With DFT-HSE06, we obtain for Sc2Pb2O5 [P4/mmm] a theoretical energy band gap of 1.8 eV. Calculations on CuCo [P4/nmm] (10 GPa) with PET-OMat-S (machine-learned potential) yield an enthalpy with the P-3m1 phase taken as zero of 32.87 meV per atom. Calculations on C4H5I3O3 [P-1] (6 GPa) with r²SCAN+D3(BJ)-ATM+SOC yield an electron effective mass of 0.79 mₑ. With DFT-r2SCAN, we obtain for Ni8Zr [I4/mmm] a mass per unit volume of 8.948 g/cm³, a ⟨dNN⟩ of 2.443 Å, a length of lattice vector a of 7.611 Å, a c-axis length of 3.593 Å and an average of the 12 shortest interatomic distances from the Ni site of 2.532 Å. Calculations on As2SO2 [C2] (under biaxial strain of +1.5% in the (001) plane) with rev-vdW-DF2 yield a cell volume per atom of 20 Å³ per atom. Calculations on Sb2Si3S9 [P6_3/m] (under biaxial strain of -2% in the (0001) plane) with HSE06+D3(BJ) yield a theoretical energy band gap of 2.8 eV. Calculations on zinc tantalate [C2] (under biaxial strain of -1.2% in the (001) plane) with DFT-r2SCAN (remark: doubtful) yield an electron effective mass of 1.05 mₑ. Calculations on GaInS3 [Cmc2_1] (under biaxial strain of +2.4% in the (010) plane) with HSE06+D3(BJ) yield a theoretical direct band gap of 2.495 eV. Experimentally, unstrained GaInS3 (P61) has a band gap of 2.73 eV (imaging spectroscopic ellipsometry). With HSEsol, we obtain for TiAl7 [Fm-3m] a cell volume per atom of 16 Å³ per atom. Calculations on Sc2GeCl2 [R-3m] with r²SCAN+D3(BJ) yield an E_form of -1.8 eV/atom. Calculations on ZnSn2PbTe4 [Pmm2] (1.5 GPa) with DFT-r2SCAN yield a spectral reflectance at 589 nm of 54.59 %, an imaginary refractive index (589 nm) of 3.030, a refractive index at 193 nm of 1.343 and an imaginary refractive index (193 nm) of 1.799. With DFT-HSE06, we obtain for SnCo6TeSe [I4mm] (in the ferromagnetic phase) a magnetization M of 0.7 Bohr magnetons per atom. With DFT-r2SCAN, we obtain for NbTaSbO7F [Amm2] a length of lattice vector a of 3.823 Å, a b-axis lattice constant of 6.446 Å, a c-axis length of 10.72 Å, a mass per unit volume of 6.619 g/cm³ and a ⟨dNN⟩ of 1.961 Å. Calculations on Ga5B3N7P [P3m1] with DFT-HSE06 (remark: doubtful: it includes the strain energy of another functional's geometry) yield an E_form of -0.3 eV/atom. With DFT-PBEsol, we obtain for AlCuNiTi [P-3m1] (fixed HfNiCuAl cell) a near-Fermi-level density of states (DOS, window half-width ≈ 0.2 eV) of 0.566 states/eV per atom. With r²SCAN+rVV10, we obtain for SiTe [Cmc21] (+1.5% uniaxial strain along [001]) an electron effective mass of 0.23 mₑ. Calculations on NbCrMo4 [Cmmm] with DFT-r2SCAN yield a mass per unit volume of 9.558 g/cm³, a ⟨dNN⟩ of 2.708 Å, a length of lattice vector a of 4.421 Å, a b-axis lattice constant of 9.391 Å, a c-axis length of 4.424 Å and an average of the 8 shortest interatomic distances from the Cr site of 2.709 Å. With r²SCAN+D3(BJ), we obtain for C16H10HgN4S4 [C2] (under biaxial strain of -1.6% in the (001) plane) (remark: doubtful) an electron effective mass of 0.68 mₑ. Calculations on C18H8N4O2 [C2/m] (ε_[100] = +1%, uniaxial) with r²SCAN+D3(BJ)-ATM (remark: doubtful) yield an electron effective mass of 1.48 mₑ. With HSE03, we obtain for Fe2Mn [C2/m] (+1.5% uniaxial strain along [010]) a near-Fermi-level density of states (DOS, window half-width ≈ 0.4 eV) of 0.452 states/eV per atom and a maximum local spin moment of 3.405 Bohr magnetons. Calculations on CoPtIr2Ge2Si6 [Pm] (-2% biaxial strain in the (001) plane) with MS-PBEl yield a near-Fermi-level density of states (DOS, window half-width ≈ 0.4 eV) of 0.281 states/eV per atom. Calculations on AlIn5As4Sb2 [Pmm2] with PET-OMat-S (machine-learned potential) yield a cell volume per atom of 31 Å³ per atom. With PBEsol+D3(BJ), we obtain for CH6BF4N3 [R3m] (at 4 GPa) an electron effective mass of 2.01 mₑ. With DFT-PBEsol, we obtain for Zr4AsSe5 [C2/m] a Debye characteristic temperature from elastic data of 304.0 K. With DFT-HSE06, we obtain for B5N3As2 [Cm] (under biaxial strain of +2% in the (001) plane) a theoretical energy band gap of 0.9 eV. Calculations on PdTcO4 [P2_1/c] with DFT-r2SCAN yield a cell volume per atom of 11 Å³ per atom. With PET-OMat-S+D3(BJ) (machine-learned potential), we obtain for C16H12N8Te2 [P-1] (remark: without LO-TO splitting) a highest-frequency Γ mode without LO–TO splitting of 3135 cm-1. Calculations on Pd5NbSi [P4/mmm] with PET-OMat-S (machine-learned potential) yield an E_form of -0.5 eV/atom. With DFT-r2SCAN, we obtain for MoTa7 [R-3m] a cell volume per atom of 18 Å³ per atom. With rev-vdW-DF2, we obtain for CdI2-type nickel(IV) oxide (remark: doubtful: it relaxed to a cell whose proportions differ from the given one's by over 8%) a cell volume per atom of 10 Å³ per atom. With PET-OMat-S (machine-learned potential), we obtain for NiLaSb [P6_3/mmc] a cell volume per atom of 24 Å³ per atom. With DFT-r2SCAN, we obtain for HfZrAl2N4 [R3m] a mass per unit volume of 7.759 g/cm³, a ⟨dNN⟩ of 2.110 Å, a length of lattice vector a of 3.043 Å, a c-axis length of 30.40 Å and an average of the 6 shortest interatomic distances from the Al site of 2.093 Å.